Simulation summary

Formula & Space group & experiment & Method & Volume per atom [Å³ per atom] \\
\hline
SnGeSi6 & P-42m & - & PET-OMAD-S (machine-learned potential) & 22 \\
hexagonal Pd-Cd-Zn compound Pd$_2$CdZn$_6$ & P-62m & - & rev-vdW-DF2 & 15 \\
rhombohedral Al-Ni compound AlNi & R-3m & AlNi (Pm-3m): volume = 11.96 Å³/atom (diffraction) & optB86b-vdW & 12 \\
orthorhombic Al-Rh compound Al$_2$Rh & Pmmm & - & r²SCAN+D3(BJ)-ATM+SOC & 14 \\
tetragonal lithium barium scandium antimonide (LiBaScSb$_2$) & I-4m2 & - & MACE-MPA-0 (machine-learned potential) & 30 \\
monoclinic calcium chloride iodide (CaICl) & C2/m & - & r²SCAN+D3(BJ) & 34 \\
half-Heusler TiIrAs & F-43m & - & LDA & 17 \\
orthorhombic Zr-V-Co compound ZrV$_3$Co$_2$ & Fmm2 & - & r²SCAN & 14 \\
Eu2Cu2SiGe & P-6m2 & - & r²SCAN & 21 \\
In2Ga2TiN5 & R3m & - & PBEsol & 13 \\
Ag3WO3F3 & R3 & - & TM & 14 \\
GaPS2Se2 & C2 & - & WC & 24 \\
tetragonal platinum (Pt) & I4/mmm & Pt (Fm-3m): volume = 15.09 Å³/atom (diffraction) & r²SCAN & 15 \\
TaP & I41md & - & HSE06 & 16 \\
orthorhombic Hf-Pt-Ga compound HfPtGa$_2$ & Cmcm & - & MACE-MPA-0 (machine-learned potential) & 17 \\
monoclinic Ba$_2$Fe$_2$Rh$_2$As$_3$P & C2 & - & HSE06 & 20 \\